DFT results

According to r2SCAN+rVV10, trigonal Ga2BiTe (space group P-3m1, no. 164) has an atomic volume of 31.1 Å³/atom.
According to r²SCAN, monoclinic NiSi3 (space group P2_1/m, no. 11) has a ΔHf of -0.13 eV per atom.
At the r²SCAN level, tetragonal Ta5W4 (space group I4/mmm, no. 139) shows a shear modulus μ of 74 GPa and a modulus of elasticity of 203 GPa.
According to r²SCAN, tetragonal YRu2Si2 (space group I4/mmm, no. 139) has a ΔHf of -0.97 eV per atom.
At the r2SCAN+rVV10 level, tetragonal Y2Sc2O (space group P4/mmm, no. 123) shows an elongation of the crystal's equilibrium form of 1.05, a degree of flatness of the equilibrium particle shape of 1, an area fraction of the dominant facet family in the Wulff shape of 29 %, a Wulff-shape surface energy Σγ_hkl A_hkl/ΣA_hkl of 1.34 J m⁻², a 5 nm particle formation energy of -1.013 eV per atom and a sphericity Ψ of the equilibrium particle shape of 0.96.
At the r²SCAN level, triclinic Ba24Sr11VO36 (space group P1, no. 1) shows a bulk elastic modulus of 76 GPa.
At the r²SCAN level, monoclinic Hf2CuSi2 (space group C2/m, no. 12) shows a magnetic moment per atom of 0.00 μB per atom.
At the r2SCAN+rVV10 level, hexagonal BaCuSb (space group P6_3/mmc, no. 194) shows a magnetic moment per atom of 0.00 μB per atom.
At the r²SCAN level, the (110) surface of NbFeAl (space group Amm2) shows a surface energy of 2.32 J m⁻².
According to r2SCAN+rVV10, ZnBeTe2 (space group I-42d) has a Wulff-shape surface energy Σγ_hkl A_hkl/ΣA_hkl of 0.50 J m⁻², an area fraction of the dominant facet family in the Wulff shape of 66 %, a degree of flatness of the equilibrium particle shape of 1, an elongation of the crystal's equilibrium form of 1, a sphericity Ψ of the equilibrium particle shape of 0.90 and a 5 nm particle formation energy of -0.387 eV per atom.
When SrO2 (I4/mmm) is measured, the volume is 13.76 Å³/atom (diffraction). According to HSE, tetragonal SrO2 (space group I4/mmm, no. 139) has an atomic volume of 14.0 Å³/atom.
According to band alignment in G0W0 (on r2SCAN's bands), trigonal InGaSe2 (0001) (space group P3m1, no. 156) (remark: from the mean of two unlike faces) has an E_vac − E_VBM at the G0W0 level of 5.90 eV and an E_vac − E_CBM (G0W0, most stable face) of 4.43 eV.
At the r²SCAN level, rhombohedral Sc6Mg3O (space group R-3m, no. 166) (remark: the magnetic order is undecided) shows a maximum local moment m_max of 0.30 μ_B, a μ0M of 0.24 T, a magnitude of the spin polarization at the Fermi level of 14 % and a FM stabilisation energy against the most favourable competing order of 4 meV per magnetic atom.
According to r²SCAN, Hf7Nb (space group P-6m2) (no spin) has a ρ of 12.81 g cm⁻³, a cohesive energy of the solid of 6.36 eV per atom and a density of states at the Fermi energy of 0.968 per eV per atom.
In the lab, TiB2 (P6/mmm) shows a density of 4.5 g/cm³ (pore-free). According to GGA-PBEsol, hexagonal TiB2 has a ρ of 4.60 g cm⁻³, an energy relative to the most stable decomposition products of -266 meV atom⁻¹ and a density of states at the Fermi energy of 0.13 per eV per atom.
At the GGA-PBEsol level, tetragonal YHfSn (space group I4/mmm, no. 139) shows a bulk elastic modulus of 79 GPa.
According to HSE06+D3, Zn2SeS (space group P-4m2) has a theoretical minimum direct energy gap of 2.85 eV, a bandgap calculated with spin–orbit coupling (SOC) of 2.75 eV, a ρ of 4.86 g cm⁻³ and an energy relative to the most stable decomposition products of 10 meV atom⁻¹.
According to r2SCAN+rVV10, orthorhombic TlMgCl3 (010) (space group Pnma, no. 62) has a surface energy of 0.35 J m⁻².
At the r²SCAN level, monoclinic Mg5Ta3N8 (space group C2/m, no. 12) shows a theoretical band gap Eg of 0.00 eV.
At the r²SCAN level, monoclinic LaRhGe (space group P2_1/c, no. 14) shows a magnetic moment per atom of 0.00 μB per atom.
As measured, CoSi2 (Fm-3m) has a work function of 4.4 eV. According to r2SCAN+rVV10, CaF2-type CoSi2 (111) (NM calculation) has a work function Φ of 5.29 eV.
At the r²SCAN level, triclinic Ge15VTe8Se8 (space group P1, no. 1) shows an atomic volume of 25.6 Å³/atom.
At the HSE level, tetragonal Ag3InGa2Se6 (space group I-4, no. 82) shows a theoretical minimum direct energy gap of 1.26 eV and a bandgap calculated with spin–orbit coupling (SOC) of 1.20 eV.
At the r²SCAN level, tetragonal Zr3In2Al (space group P4/mmm, no. 123) shows a ΔHf of -0.45 eV per atom.